DFT results

Crystal & Symmetry & Case & Theory & Remark & Result & observed \\
\hline
a-SiO$_2$ with 4.1 surface OH sites per nm² & - & band of the bend of OH bonded to Si (mixed with the Si-O stretch of OH bonded to Si; 3 modes per cell) at the reacting site after the step O-H* + O-HfCl3* → (O)2HfCl2* + HCl (earlier: HfCl4 binds at O-H and loses Cl as HCl), lateral cell size 1.5 nm² & r²SCAN+rVV10 & such values missed their lab check in r2SCAN+rVV10; one small patch, and a learned potential made the glass; the product may have lower forms; less sure, as it couples to atoms that were held & harmonic wavenumber (intensity-weighted mean) 882 cm-1 & - \\
Ru(0001) (clean surface) & - & reaction Mo(cht)(CO)3 → C10H7MoO3* + H* (by C-H scission; Mo(cht)(CO)3 = tricarbonyl(cycloheptatriene)molybdenum), lateral cell area: 1.01 nm² & r²SCAN+rVV10 & - & Bader charge of the reacting C atom at the transition state -0.25 e; Bader charge of the reacting H atom at the transition state -0.05 e & - \\
XeF$_2$/m-ZrO$_2$($\bar{1}$11) adsorption system, fluorinated surface with 18.0 fluorine atoms/nm² & - & molecularly adsorbed at 0.75 per nm² & rev-vdW-DF2//r²SCAN+rVV10 & not checked against measurements; the surface is metastable, as it has a lower form; a bond of the surface opens & adsorption energy (negative if bound) -0.74 eV & - \\
TiAl$_3$ & I4/mmm, No. 139 & N bound to the Ti vacancy & r²SCAN & not checked against measurements & log10 of the vacancies per host atom needed to trap half of the N (100 °C) -3.2; log10 of the vacancies per host atom needed to trap half of the N (400 °C) -2.2; log10 of the vacancies per host atom needed to trap half of the N (800 °C) -1.7 & - \\
unpassivated clean InN(11$\bar{2}$0) surface & - & reaction Be (adatom) + In (top layer) → Be (top layer) + In (adatom) (an adatom's exchange into the top layer), 1.40 nm² slab cell & transition-state theory on r²SCAN+rVV10 & not checked against measurements & log10 of the rate constant of crossing the barrier in s⁻¹ (400 °C) 8.2; log10 of the rate constant of crossing the barrier in s⁻¹ (550 °C) 9.0; log10 of the rate constant of crossing the barrier in s⁻¹ (700 °C) 9.6 & - \\
Ta$_5$P$_3$ & Pnma, No. 62 & - & rev-vdW-DF2 & - & volume 16 Å³ per atom & volume 15.42 Å³/atom (diffraction) \\
Mo(110) with 3.6 Br per nm² on its terrace & - & etch step *MoBr + *Br → MoBr2(g) (the Mo is an adatom, and takes Br from the terrace), 1.12 nm² cell & transition-state theory on RPBE//r²SCAN+rVV10 & not checked against measurements; the products lie above the transition state & log10 of the rate constant of crossing the barrier in s⁻¹ (25 °C) 10.9; log10 of the rate constant of crossing the barrier in s⁻¹ (250 °C) 11.6; log10 of the rate constant of crossing the barrier in s⁻¹ (600 °C) 12.0 & - \\
breakup of surface-bound CH$_3$CH into surface-bound CH$_2$CH and H fragments on (021)-oriented, Si-terminated C49 TiSi$_2$ (crystal axes chosen so that a < c < b) & - & - & rev-vdW-DF2 & this method missed its lab check & activation barrier from the adsorbed reactant 0.58 eV & - \\
gas-phase dissociative ionization e⁻ + SiH(NMe2)2 → Si(NMe2)2 + H⁺ + 2 e⁻ & - & - & r²SCAN-D4//ωB97X-D3(BJ) & not checked against measurements & thermochemical threshold energy at 0 K 15.65 eV & - \\
layered hexagonal (held flat) ZnO with Mg on 16.7% of the cation sites & - & clamped to the wurtzite phase's (0001) plane at +3% biaxial strain, one quasi-random Zn40Mg8O48 cell & r²SCAN+rVV10 & - & mean Bader charge of Zn 1.30 e; mean Bader charge of Mg 1.74 e; mean Bader charge of O -1.38 e & - \\
clean TiN(100) & - & surface Ti atom (bonded to 5 N, and to C of the adsorbate; 0.1 Å below the adsorbate-free surface's top heavy atom; one of 2 alike) beside the adsorbed product of the step RuCp2 → Ru(C5H5)* + C5H5*, coverage 0.86 × 10¹⁴ cm⁻² & RPBE ΔSCF on r²SCAN+rVV10 geometries & its lab check passed, but had no case like this; its calibration, in a metal, may not carry over; the product may have lower forms & core-level Ti 2p3/2 binding energy (from the Fermi level, calibrated to one measured line) 454.91 eV & - \\
thiospinel CuCo$_2$S$_4$ & - & at the r2SCAN equilibrium geometry & LAK + Boltzmann transport with a constant relaxation time & the same calculation in r2SCAN missed its lab check on Hall coefficients for a constant mean free path & ordinary weak-field Hall coefficient at 295 K (negative if electron-like) 6.19 ×10⁻¹⁰ m³/C & - \\
amorphous InGaZnO_x (In/Ga/Zn molar ratio 1/2/1) & - & O atom (neighbours Ga at 1.85 Å (which has 4 O), Ga at 1.99 Å (5 O), In at 2.24 Å (6 O), In at 2.47 Å (6 O); 2.54 Å from the defect) at an O vacancy (charge +2; the missing O was bonded to 1 In and 2 Ga; nearest metals Ga at 2.1 Å, In at 2.4 Å, Ga at 2.5 Å, Ga at 3.2 Å and Ga at 3.4 Å) & HSE06 on r²SCAN geometries & such values missed their lab check; a learned potential made the glass & quadrupole coupling C_Q of ¹⁷O 3.87 MHz; field-gradient asymmetry η 0.47 & - \\
gas-phase dissociation EtCOOH⁺ → CH2C(O)OH⁺ (rearranged) + CH3 & - & parent molecule: propionic acid & ωB97M-V//ωB97X-D3(BJ) & not checked against measurements & dissociation energy at 0 K 1.59 eV & - \\
amorphous In-Zn-O with In:Zn = 1:3 & - & Zn atom (bonded to 4 O; 3.58 Å from the defect) (the lower in shift of 2 such) at interstitial H (charge -1; as H on metal; nearest metals Zn at 1.7 Å, Zn at 1.7 Å, Zn at 2.6 Å, Zn at 2.6 Å and Zn at 2.7 Å) & r²SCAN & not checked against measurements; a learned potential made the glass; usually not the lowest form at this charge; without the cell's charged background, about 0.2 eV higher per unit of positive charge; with the core hole its sign may differ & initial-state Zn 1s binding-energy shift (relative to its element's mean in the defect-free film) -0.33 eV; initial-state Zn 1s binding-energy shift (relative to the same atom without the defect) -0.01 eV & - \\
beta-Ga$_2$O$_3$ & - & missing Ga atom, charge 0, spin 1/2, on the Ga site with 4 O at a mean 1.84 Å, about C1 symmetry, nucleus: O with 1 O at 1.31 Å and 1 Ga at 2.20 Å, with the most spin & HSE & this charge is never the stable one & isotropic ¹⁷O hyperfine coupling a -52.2 MHz; axial ¹⁷O hyperfine coupling b (A∥ = a + 2b) -102 MHz; quadrupole coupling eQVzz/h of ¹⁷O 16.3 MHz; field-gradient asymmetry η 0.76; net spin on the atom (in its Voronoi cell) 0.592 electrons; net s spin on the atom (in its PAW sphere) 0.010 electrons & - \\
gaseous NbBr2 & - & name: niobium dibromide & ωB97M-V without VV10//ωB97X-D3(BJ) & not checked against measurements & mean static electronic polarizability 13.4 Å³ & - \\
the gas-phase reaction Ta(NEt)Me3 → Ta(NEt)Me2 + Me & - & - & a collision-limit estimate on r²SCAN-D4//PBE0-D3(BJ) & not checked against measurements & log10 of an upper bound on the high-pressure rate constant in s⁻¹ (200 °C) -17.4; log10 of an upper bound on the high-pressure rate constant in s⁻¹ (300 °C) -11.2; log10 of an upper bound on the high-pressure rate constant in s⁻¹ (400 °C) -6.9 & - \\
a free-standing (110) film of 6 cation layers cut from tetragonal (P42/nmc) HfO2 & - & indexed on a 3.6 × 3.6 × 5.2 Å cell, with 1 H2O taken up on each face per 26 Å² cell & one-shot HSE06 on r²SCAN+rVV10 orbitals and geometries & not checked against measurements; it may have no barrier to the lower form; sensitive to the arrangement of H; only metastable; the k-mesh can miss a band edge & ionisation energy (face with the higher vacuum level) 7.64 eV; ionisation energy (face with the lower vacuum level) 7.61 eV; electron affinity (face with the higher vacuum level) 1.79 eV; electron affinity (face with the lower vacuum level) 1.76 eV; calculated band gap (counting any surface states) 5.8 eV & - \\
amorphous InGaZnO_x (In/Ga/Zn molar ratio 5/1/6) & - & O atom (neighbours Ga at 1.85 Å (which has 4 O), Zn at 2.03 Å (4 O), In at 2.13 Å (5 O); 3.26 Å from the defect) at an O vacancy (charge +2; the missing O was bonded to 3 In; nearest metals In at 2.3 Å, In at 2.5 Å, In at 3.0 Å, In at 3.2 Å and In at 3.3 Å), spectral broadening 1 eV, measured ZnO peak used as the energy calibration standard & r²SCAN with a full core hole & not checked against measurements; a learned potential made the glass; includes a lasting rearrangement of the glass & peak cross-section of the O K-edge absorption (1st of 2 peaks) 1.02 Mb; peak cross-section of the O K-edge absorption (2nd of 2 peaks) 0.80 Mb & - \\
NH$_2$/H-terminated Si(100)-(2×1) (one of each per dimer, all NH$_2$ on the same side of the dimer row) & - & reaction N-H* + Zr(NMe2)4 → N-Zr(NMe2)3* + HNMe2 (first ligand exchange), periodic cell with a 1.18 nm² cross section & transition-state theory on r²SCAN+rVV10 & this method missed its lab check on barriers & log10 of the rate constant of crossing the barrier in s⁻¹ (from the adsorbed state, 100 °C) 7.2; log10 of the rate constant of crossing the barrier in s⁻¹ (from the adsorbed state, 200 °C) 8.1; log10 of the rate constant of crossing the barrier in s⁻¹ (from the adsorbed state, 300 °C) 8.7; log10 of the rate constant of crossing the barrier in s⁻¹ (from the adsorbed state, 400 °C) 9.1 & - \\
a-InGaZnO$_4$ (cooling rate 3 K/ps) & - & O atom (bonded to 3 In and 1 Zn; 3.29 Å from the defect) at an O vacancy holding two H (charge +2; as one H on metal and a hydroxyl; the missing O was bonded to 3 Ga; nearest metals Ga at 1.6 Å, Ga at 2.1 Å, Ga at 2.7 Å, Ga at 2.9 Å and In at 3.4 Å) & HSE06 on r²SCAN geometries & such values missed their lab check; a learned potential made the glass; includes a lasting rearrangement of the glass & quadrupole coupling C_Q of ¹⁷O -2.00 MHz & - \\
gas-phase dissociative electron attachment e⁻ + SnHMe3 → SnHMe2 + CH3⁻ & - & - & ωB97M-V//ωB97X-D3(BJ) & not checked against measurements & thermochemical threshold energy at 0 K 2.91 eV & - \\
Mo(110) (clean) vs. a-SiO$_2$ (4.1 OH nm⁻²) & - & initial uptake of MoCl5 after the inhibitor pyridine (100 Pa; a full layer wherever it stays), precursor partial pressure 10 Pa & transition-state theory on optB88-vdW//r²SCAN+rVV10 (no better than guessing on published processes) & r2SCAN+rVV10 missed its lab check on sticking probabilities; first steps on ideal surfaces, not a film's selectivity; one patch of a glass that a learned potential made; the limits are for a further step that takes 1 s or no time; the slab has a lower form; this approach missed its lab check on selectivity; uptake on Mo(110) may be too high; uptake on SiO2 may be too low & lower limit of log10 of the uptake rate on Mo(110) over that on SiO2 (400 °C) -6.3; lower limit of log10 of the uptake rate on Mo(110) over that on SiO2 (550 °C) -7.8; upper limit of log10 of the uptake rate on Mo(110) over that on SiO2 (400 °C) 0.4; upper limit of log10 of the uptake rate on Mo(110) over that on SiO2 (550 °C) 1.0 & - \\
a 4-atom Al cluster on Ti(0001) & - & lowest form found, unreacted with the surface & RPBE & the same calculation in r2SCAN+rVV10 missed its lab check; a larger cell may hold a lower, longer shape; the slab's magnetism may be an artefact & binding energy per atom against isolated adatoms (positive if bound) 0.21 eV; energy to detach one atom as an isolated adatom 0.31 eV; energy per atom relative to the bulk metal -0.31 eV; binding energy per atom against free atoms (positive if bound) 3.47 eV; energy to split into adsorbed clusters of 2 and 2 atoms 0.51 eV & - \\
In$_2$O$_3$ (amorphous) & - & reaction In-O + H2O → In-OH + H-O of one molecule with one In-O bond, one typical reaction site, bond length 2.23 Å, first shell of the attacked In: 6 O, of the leaving O: 4 In at 101°, 103° and 114° to the bond & transition-state theory on r²SCAN+rVV10 & not checked against measurements; a learned potential made the glass; other bonds change too; the search is unsure in glasses with a metal; includes the molecule's move from another atom, where it may react more easily; rough, as the saddle's unstable mode wasn't resolved; no tunnelling or back reaction & log10 of the rate constant in s⁻¹ (once the molecule is beside the bond, 400 °C) 2.7; log10 of the rate constant in s⁻¹ (once the molecule is beside the bond, 900 °C) 6.9 & - \\
antipolar orthorhombic (Pbca) ZrO2 with La on 12.5% of the cation sites and compensating vacancies on 3.12% of the O sites, with the dopants filling adjacent cation planes in turn, normal to the polar phase's a axis & - & supercell of Zr$_{28}$La$_4$O$_{62}$, σ$_{ij}$ = 0 for all components & r²SCAN & not checked against measurements; a more distorted form of the stress-free polar phase is lower & energy relative to the polar Pca21 phase -16.4 meV per formula unit & - \\
Ge-substituted Pca2₁ Hf$_{0.5}$Zr$_{0.5}$O$_2$, 6.25% of cation sites & - & unstressed, one Hf$_{15}$Zr$_{15}$Ge$_2$O$_{64}$ SQS, +P to −P along the lowest unconstrained path located, 32 f.u. switched & HSE06 on r²SCAN+rVV10 geometries & the saddle is unconfirmed & calculated band gap (at the transition state) 5.8 eV & - \\
CoSi & P2$_1$3, No. 198 & Sn-for-Si substitution & LAK + defect scattering theory & not checked against measurements; only the initial slope, as a whole at.% may add far less; may not be converged with the cell's size & residual resistivity in the dilute limit 64.1 μΩ cm per at.% & - \\
the Si-terminated fluorite NiSi2(111) / 14.3 O atoms per nm² / Si-terminated fluorite NiSi2(111) junction & - & listed from the bottom up, close-packed rows parallel, the two leads aligned & r²SCAN + Landauer transport & this method missed its lab check on sharp joins of pure metals; an idealized interface; a lower structure may exist & specific resistance 8.89 fΩ m²; mean electron reflection probability 83.5 %; Landauer conductance per area 0.09396 ×10¹⁵ S/m² & - \\
Mo((CH3)3CN)2(N(CH3)2)2 adsorbed on Si-terminated hexagonal MoSi2(10-11) & - & - & optB88-vdW//rev-vdW-DF2 & the same calculation in rev-vdW-DF2 missed its lab check on binding energies; some starts fell apart, so it may be short-lived & harmonic free energy of adsorption at 10 Pa (200 °C) -0.35 eV; harmonic free energy of adsorption at 10 Pa (300 °C) 0.06 eV; harmonic free energy of adsorption at 10 Pa (400 °C) 0.46 eV & - \\
clean tungsten (110) surface & - & reaction SiMe3(NMe2) → SiMe3* + NMe2* (dissociative adsorption), 1.13 nm² slab cell & RPBE//r²SCAN+rVV10 & not checked against measurements & adsorption energy before reaction (negative if bound) 0.54 eV; reaction energy (from the separated reactants to the product) -0.32 eV & - \\